## α-CF4 [C2/c], at 2 GPa
rVV10 results
average volume per atom: 11.0 Å3/atom
experiment: CF4 (C2/c) at ambient pressure: volume 13.32 Å³/atom (diffraction)

## orthorhombic S2 Sb2 Se1 [Immm, orthorhombic]
PBEsol+D3(BJ) results
average volume per atom: 24.8 Å3/atom

## tetragonal Ga1 Nb2 [I4/mmm, tetragonal]
r2SCAN results
average volume per atom: 17.1 Å3/atom

## Cr2MoVN4 [P-6m2], P-6m2 order with 18% unlike pairs
PBEsol results
average volume per atom: 8.5 Å3/atom